We ran GGA-PBEsol on HfZrCN [R3m] (-0.75% biaxial strain in the (0001) plane) and found that its lattice parameter a is 3.218 Å, its lattice parameter c is 15.98 Å, its density ρ is 10.29 g cm⁻³, its ⟨dNN⟩ is 2.274 Å, its shortest center-to-vertex distance in the Zr coordination polyhedron is 2.290 Å and its longest Zr–neighbour distance in the first coordination sphere is 2.309 Å. We ran PBE+U on La3Sb3V2O14 [P1] and found that its lattice parameter a is 7.429 Å, its lattice constant b is 7.429 Å and its lattice parameter c is 7.441 Å. We ran PBE+D3(BJ) on HfSSe [P3m1] and found that its lattice parameter a is 3.655 Å, its lattice parameter c is 5.926 Å, its density ρ is 7.012 g cm⁻³ and its ⟨dNN⟩ is 2.579 Å. We ran GGA-PBE on AuNaTe [P63/mmc] and found that its lattice parameter a is 4.701 Å, its lattice parameter c is 8.686 Å, its density ρ is 6.944 g cm⁻³, its ⟨dNN⟩ is 2.968 Å, its shortest center-to-vertex distance in the Au coordination polyhedron is 2.714 Å and its longest Au–neighbour distance in the first coordination sphere is 2.714 Å. In the lab, it shows a = 4.567, c = 8.483 Å (diffraction).